Simulation summary

r²SCAN+rVV10 gives GaBi3Se6 (space group P-3m1) a calculated energy band gap of 0.71 eV.

r²SCAN+rVV10 gives SnSe7 (space group P-3m1) a ΔHf of -0.04 eV atom⁻¹.

r²SCAN+rVV10 gives Cs2S2 (dicesium disulfide) (space group Immm) a ΔHf of -1.15 eV atom⁻¹.

DFT-r2SCAN predicts that NbAs (space group Pnma) has a V/N of 18.1 Å3/atom. Measurements on NbAs (I41md) find a volume of 17.39 Å³/atom (diffraction).

DFT-r2SCAN predicts that IrAlSr2S5 (space group P-1) has a density ρ of 4.11 g/cm³, an energy above the convex hull of competing phases of 147 meV atom⁻¹, an energy of cohesion of 4.71 eV atom⁻¹ and a Fermi-level density of states of 0.11 per eV per atom.

PBEsol+DMFT at 600 K with a fixed double counting predicts that Mn2Ti4Ge5 (space group Ibam) (double counting: fixed, bands: pbesol, kelvin: 600) has a magnetic-ion character at the poorer band edge in DMFT, set to 0 if gapless or if a wide band determines the gap of 0.00 %.

DFT-r2SCAN predicts that YZrIrO6 (space group P21/c) (no spin) has a V/N of 12.2 Å3/atom.

r²SCAN+U gives V3ScMn2Mg8LiO15 (space group P1) a shear elastic modulus of 111 GPa and a Young's modulus E of 271 GPa.